Calculated properties

DFT-PBE predicts that Ba3ZrTi2O9 [Pmm2] has a CBM effective mass of 0.77 m₀. GW (G₀W₀@PBEsol) predicts that MgS [P63mc] has a calculated smallest valence-to-conduction band gap at the same k-point of 5.009 eV. DFT-r2SCAN gives HfGe2Si3N8 [C2] (biaxially strained by -1% in the (001) plane) a CBM effective mass of 0.45 m₀. DFT-PBE gives PbSnS2 [P2_1/c] a hole conductivity effective mass (directional harmonic mean) of 0.257 m₀. DFT-PBEsol predicts that In4AlP5 [Imm2] (external pressure of 4 GPa) has a calculated smallest valence-to-conduction band gap at the same k-point of 1.144 eV. When Al0.2In0.8P (P63mc) is measured, the band gap is 1.8 eV (nanostructure, 300 K, broad cathodoluminescence peak assigned to the shell). PBE+D3(BJ) predicts that Sn2ZnO3 [P4/nmm] has a volume of 17.1 Å3/atom. DFT-PBE gives GeSbCl [P3m1] (at the lattice parameters of SnSbCl) a DOS near EF (about ±0.2 eV) of 0.313 states/eV per atom and a Fermi velocity averaged over the Fermi surface of 3.651 10⁵ m/s. DFT-PBE gives InGa2Al2As5 [Cm] (+2% biaxial strain in the (001) plane) a calculated smallest valence-to-conduction band gap at the same k-point of 0.334 eV.